Calculated properties

| Formula | Symmetry | System | experiment | Theory | Remark | Result |
|---|---|---|---|---|---|---|
| Co1 Fe1 Ge1 Si1 | P21 | ε_biax = +1% in the (001) plane | - | PBE | - | net spin moment 0.26 μB/atom |
| Mo2 W1 | Fmmm | [100]–[001] shear strain: +1.2% | - | PET-OMat-S (machine-learned potential) | - | energy difference ΔE with respect to the unstrained lattice 0.768 meV atom⁻¹; shear stress τ 1.290 GPa |
| Pt1 S8 Sn2 V1 | - | 2D form, biaxially strained in plane by -0.8% | - | HSE06 | - | largest single-site spin moment (m_max) 1.056 μB |
| Hf1 N5 Nb1 Ti3 | R3m | - | - | PBE | - | unit-cell parameter a 3.074 Å; unit-cell parameter c 37.67 Å; ρ_calc 7.837 g/cm³; mean nearest-neighbour (NN) spacing 2.157 Å; shortest center-to-vertex distance in the Hf coordination polyhedron 2.215 Å; distance from Hf to its farthest first-shell neighbor 2.219 Å |
| HfTiFe2H2 | Amm2 | - | - | PBE | - | net spin moment 0.07 μB/atom |
| Hf1 Mo3 N6 Ti2 | P3m1 | - | - | r2SCAN | - | near-Fermi-level density of states (DOS, window half-width ≈ 0.4 eV) 0.485 states/eV per atom |
| TiReSe4 | P-6m2 | on the lattice of WReSe4 | - | PBE+D3(BJ) | doubtful | net spin moment 0.06 μB/atom |
| aluminum monoselenide | - | 2D form | - | LDA | - | conduction band minimum below the vacuum level 3.56 eV |
| C1 Hf1 Mo5 N5 | P3m1 | ε_biax = -2.25% in the (0001) plane | - | PW91 | - | near-Fermi-level density of states (DOS, window half-width ≈ 0.4 eV) 0.402 states/eV per atom |
| Ag1 Mg1 O4 P1 | Cmcm | - | - | PBEsol | - | calculated energy band gap 1.77 eV |
| Cl4 Cs2 In1 Li1 | P4mm | same cell size and shape as Cs2LiAgCl4 | - | HSE06 | - | calculated energy band gap 3.14 eV |
| Al5 Cu1 Ni1 Pt2 | P3m1 | external pressure of 1.5 GPa | - | PBE | - | volume per atom 16.5 A^3/atom |
| cadmium gallate spinel | - | - | - | PBEsol | - | frequency of the lowest Γ-point optical mode (negative values denote imaginary frequencies) 129.6 cm-1; average ε∞ 4.598; directionally averaged long-wavelength refractive index 2.144; birefringence (ne − no) 0.000 |
| Co1 Ge1 Pt3 Si3 | Pm | external pressure of 4 GPa | - | PBE | - | unit-cell parameter a 5.475 Å; lattice parameter b 3.533 Å; unit-cell parameter c 5.967 Å; ρ_calc 11.53 g/cm³; mean nearest-neighbour (NN) spacing 2.389 Å; shortest center-to-vertex distance in the Pt coordination polyhedron 2.412 Å |
| wurtzite magnesium oxide | P63mc | - | MgO (rocksalt, Fm-3m): electronic permittivity = 2.95 (single crystal, 295 K, infrared reflectance) | PBEsol | - | frequency of the lowest Γ-point optical mode (negative values denote imaginary frequencies) 191.9 cm-1; average ε∞ 3.010 |
| ordered Hf0.5Ti0.5S2 | P-4m2 | - | - | PBEsol | - | calculated energy band gap 0.20 eV |
| gamma-copper(I) bromide | - | - | band gap = 3.07 eV (zincblende, 4 K, two-photon absorption) | GW (G0W0 from LDA) | - | calculated direct gap Eg,dir 1.379 eV |
| Mg2CdZn5Se8 | R3m | -2% biaxial strain in the (0001) plane | - | PBE | - | strain component in the direction normal to (0001) 1.352 % |
| aluminum fluoride | R-3c | same cell size and shape as RhF3 | - | revPBE | - | electron band mass 0.54 m_e |
| Hf1 Nb3 Si4 | Pm | -1.2% uniaxial deformation along [100] | - | PBE | - | near-Fermi-level density of states (DOS, window half-width ≈ 0.2 eV) 0.534 states/eV per atom; energy difference ΔE with respect to the unstrained lattice 2.095 meV atom⁻¹; uniaxial stress σ (positive in tension) -3.474 GPa |
| Co1 Li2 Mn1 P2 | P-4m2 | ε_biax = -1% in the (001) plane | - | PBEsol | without LO-TO splitting | highest phonon wavenumber at q = 0 (without LO–TO splitting) 431 cm-1 |
| MgTl2N2 | R-3m | - | - | PBE | - | ρ_calc 9.456 g/cm³; mean nearest-neighbour (NN) spacing 2.346 Å; unit-cell parameter a 3.432 Å; unit-cell parameter c 23.81 Å; mean distance d_avg of the 3 nearest atoms from the Tl site 2.357 Å |
| Mo1 Ru3 Si3 Zr2 | Amm2 | -2% uniaxial deformation along [100] | - | r2SCAN | - | distance from Si to its farthest first-shell neighbor 2.791 Å; average lateral strain 0.762 % |
| barium antimonate | P-31m | +2.4% biaxial (0001) strain at constant perpendicular cell length | - | r2SCAN | - | energy difference ΔE with respect to the unstrained lattice 17.25 meV atom⁻¹; half-trace of the in-plane stress tensor (compression negative) 6.925 GPa |
| Al1 C1 Hf1 Nb1 | P63mc | - | - | PBE | - | volume per atom 15.6 A^3/atom |
| As3 B1 In2 | P3m1 | - | - | PBEsol | - | unit-cell parameter a 3.995 Å; unit-cell parameter c 10.04 Å; ρ_calc 5.569 g/cm³; mean nearest-neighbour (NN) spacing 2.356 Å; shortest center-to-vertex distance in the In coordination polyhedron 2.552 Å; distance from In to its farthest first-shell neighbor 2.620 Å |
| ordered WSe0.25S1.75 | Cm | ε_biax = -2% in the (100) plane | - | PET-OMat-S+D3(BJ) (machine-learned potential) | - | energy difference ΔE with respect to the unstrained lattice 12.43 meV atom⁻¹; half-trace of the in-plane stress tensor (compression negative) -5.738 GPa |
| sodium tetrathiotantalate | P-43m | - | - | HSE06@PBE | - | calculated energy band gap 4.45 eV |
| CsInCl2 | Cmcm | - | - | PBE | - | calculated energy band gap 1.97 eV |
| ordered Ta2.5Nb0.5CN2 | Cm | - | - | PET-OMat-S (machine-learned potential) | - | bulk modulus K 292 GPa |
| MgPbO2 | Amm2 | -1.5% biaxial strain in the (010) plane | - | PBEsol | - | volume per atom 13.8 A^3/atom |
| ordered Si1.5Ge0.5C | P3m1 | external pressure of 20 GPa | - | GFN1-xTB (tight binding) | - | volume per atom 13.0 A^3/atom |